Simulation summary

LiPaO3 [#63] by HSE06 hybrid DFT → calculated band-gap energy 4.3 eV
LaMgZnNbN4 [P31] by r2SCAN with independent particles and HSE06's gap, at long wavelengths → independent-particle birefringence Δn in the long-wavelength limit 0.007, index of refraction n(λ → ∞) at the independent-particle level 2.51
CdSbAs [#24], temperature: 300 by Boltzmann equation in r2SCAN+rVV10 → r2SCAN BTE lattice thermal conductivity at 300 K, averaged over x, y and z 2.58 W/m-K, smallest principal value of the lattice thermal conductivity tensor at 300 K from the Boltzmann transport equation with r²SCAN 1.82 W/m-K, max/min LTC anisotropy at 300 K (DFT-r2SCAN + BTE) 1.89, ⟨Γ/ω⟩ (phonon BTE, r2SCAN, 300 K) 2.60 %, ratio of coherence conductivity κc to total lattice thermal conductivity κL at 300 K (BTE with the r2SCAN functional) 3.00 %
AlTi4N3 [#194] by isotropic Eliashberg theory in r2SCAN → isotropic Eliashberg Tc 0.0 K
liberite (Li2BeSiO4) by r2SCAN meta-GGA → shear elastic modulus 79 GPa, Young's modulus (Y) 193 GPa
Sc3ON [#70] by r2SCAN meta-GGA → D_calc 3.97 g/cm³, E_compound − E_competing phases 40 meV/atom, cohesive energy 6.12 eV per atom, density of states at the Fermi level 0.38 per eV per atom
InSn5Sb6 [P3m1] by r2SCAN+rVV10 → mean imaginary relative permittivity ε″ due to interband transitions in the 800–2500 nm range 100.2, mean absorption cross section per unit volume of a small sphere in water at wavelengths from 700 to 1350 nm 1.6 μm² per μm³, mean absorption cross section per unit volume of a small sphere in water at wavelengths from 400 to 700 nm 6.1 μm² per μm³
HfO2 [#12] by r2SCAN meta-GGA → calculated minimum vertical gap between the valence and conduction bands 4.76 eV, bandgap calculated with spin–orbit coupling (SOC) 4.75 eV; vs expt.: HfO2 (monoclinic, P21/c): smallest direct gap = 5.61 eV (powder, 300 K, diffuse reflectance); HfO2 (phase not stated): band gap = 5.5 eV (bulk)
TiTaRe2 [Fm-3m], (110) surface by r2SCAN meta-GGA → γ_surf 3.3 J/m2
CaLaAgSeS2 [#160] by r2SCAN meta-GGA → net magnetic moment μ 0.0 Bohr magnetons per atom
Li3Cu3Ag [#187] by r2SCAN meta-GGA → calculated band-gap energy 0.0 eV
La2ScCu3Sb4 [I-42d] by r2SCAN meta-GGA → shear elastic modulus 44 GPa, Young's modulus (Y) 109 GPa
ordered Hf0.5Ti0.5C [#166] by r2SCAN meta-GGA → net magnetic moment μ 0.0 Bohr magnetons per atom
ordered Ga1.25Al1.75O4 [#160] by HSE06 hybrid DFT → calculated minimum vertical gap between the valence and conduction bands 3.54 eV
alpha-Ge3N4 by r2SCAN, quasi-harmonic to first order → mean linear thermal expansion coefficient at 300 K from r2SCAN 1.8 10⁻⁶/K, average linear thermal expansion coefficient from 300 to 1000 K calculated with r2SCAN 3.2 10⁻⁶/K, r2SCAN-calculated mean Grüneisen constant at 300 K 0.46, αV BT (300 K, r²SCAN) 1.00 MPa/K
VN [#139] by r2SCAN meta-GGA → E_f -1.2 eV per atom; vs expt.: VN (face centred cubic, Fm-3m): formation enthalpy = -218 kJ/mol
NiF2 [#60] by hybrid HSE06, quasi-harmonic to first order → HSE06 direction-averaged linear CTE at 300 K 10.7 10⁻⁶/K, linear expansion coefficient α averaged over 300–1000 K with the HSE06 hybrid functional 12.5 10⁻⁶/K, mode-averaged Gruneisen parameter ⟨γ⟩ from HSE06 at T = 300 K 1.09, thermal pressure coefficient γV at 300 K calculated with HSE06 3.43 MPa/K, HSE06 a-axis CTE at 300 K 13.2 10⁻⁶/K, coefficient of linear thermal expansion αb along b at 300 K calculated with the HSE06 hybrid functional 10.6 10⁻⁶/K; vs expt.: NiF2 (rutile, P42/mnm): linear thermal expansion coefficient = 9 10⁻⁶/K (along c, 298 K), Grüneisen parameter = 0.883 (300 K, thermodynamic, from Hill average bulk modulus, ultrasonic pulse), linear thermal expansion coefficient = 7.2 10⁻⁶/K (in the basal plane, 298 K)
ZrIBr [Pnnm], temperature: 900, bands: hse06, carriers: holes, doping: 19 by AMSET without the carriers' screening of phonons (r2SCAN's bands fitted to HSE06's, with spin-orbit coupling) → thermoelectric power from AMSET for 10¹⁹ holes/cm³ at 900 K 452 uV/K, AMSET-calculated p-type power factor maximized over carrier concentration at 900 K 41.3 μW/(cm K²), maximum p-type power factor along the best axis at 900 K from AMSET 64.7 μW/(cm K²), p-type power factor anisotropy at 900 K (AMSET, best-axis peak over worst-axis value at the same doping) 117.0, ZT_max (p-type, T = 900 K, κph assumed) 2.37
BaSi(PO4)2 [#12] by r2SCAN meta-GGA → shear elastic modulus 62 GPa, Young's modulus (Y) 150 GPa
HgBe4TeSe3 [#156], temperature: 300 by HSE06 hybrid DFT → HSE06 lattice thermal conductivity κ_lat in the c direction at 300 K from the phonon Boltzmann equation 3.72 W/m-K
LiCuTe [F-43m] by r2SCAN meta-GGA → shear elastic modulus 34 GPa, Young's modulus (Y) 86 GPa
Ca8Pd [#225], wavelength: 633, thickness: 10 by PBEsol, for the best-conducting or the mean polarisation (remark: above a zero of ε1 at 4.18 eV that is too damped to count) → first plasmon energy Ep (best-conducting or mean polarisation) 8.79 eV
3C-SiC, temperature: 300, grain: 20 by Boltzmann equation in r2SCAN → r2SCAN BTE lattice thermal conductivity at 300 K, averaged over x, y and z 491.65 W/m-K, smallest principal value of the lattice thermal conductivity tensor at 300 K from the Boltzmann transport equation with r²SCAN 491.65 W/m-K, max/min LTC anisotropy at 300 K (DFT-r2SCAN + BTE) 1.00, ⟨Γ/ω⟩ (phonon BTE, r2SCAN, 300 K) 0.10 %, ratio of coherence conductivity κc to total lattice thermal conductivity κL at 300 K (BTE with the r2SCAN functional) 1.00 %, isotropically averaged lattice contribution to the thermal conductivity for a crystallite size of 20 nm at 300 K (DFT, r2SCAN) 40.7 W/m-K; vs expt.: thermal conductivity = 4.9 W/(cm K), or 490 W/(m K) (β)
Ni2GaAl2 [P-3m1] by r2SCAN meta-GGA → shear elastic modulus 93 GPa, Young's modulus (Y) 230 GPa